Ba3B6O11(OH)2 (Pc): theory against experiment

### Volume
| source | value | notes |
|---|---|---|
| lab | 11.55 Å³/atom | 298 K, diffraction |
| r2SCAN | 11.56 Å³/atom | calculated |